Calculated properties

## AgAsLi₂S₄ (#121), ε_biax = +1.5% in the (100) plane
DFT-PBEsol results
remark: without LO-TO splitting
highest optical phonon frequency at Γ: 394 cm-1

## Zn5Se4Te (I-4m2), +2% biaxial strain in the (100) plane
PET-OMAD-S+D3(BJ) (machine-learned potential) results
remark: without LO-TO splitting
highest optical phonon frequency at Γ: 234 cm-1

## HgMg₂Sn (#225)
DFT-HSE06 results
calculated electronic band gap: 0.00 eV

## Zn3Al (P-6m2)
DFT-HSE06 results
calculated electronic band gap: 0.00 eV

## AlAs₄Ga₄InP₂ (#21)
optB88-vdW results
formation energy referenced to the I-4m2 phases of InGa₂PAs₂ and AlGa₂PAs₂: 0.721 meV/atom

## alpha-AgGaO2 (R-3m)
BEEF-vdW results
mean atomic volume: 12.7 A^3/atom
expt.: AgGaO2 (Pna21): volume = 13.59 Å³/atom (293 K, diffraction)

## In2Bi (P63/mmc)
DFT-r2SCAN results
remark: without LO-TO splitting
highest optical phonon frequency at Γ: 99 cm-1

## AgPbSb (#216)
DFT-PBEsol results
longitudinal wave velocity of the polycrystalline aggregate: 3.086 km s⁻¹
vt (polycrystal): 1.373 km s⁻¹
ΘD (elastic): 154.5 K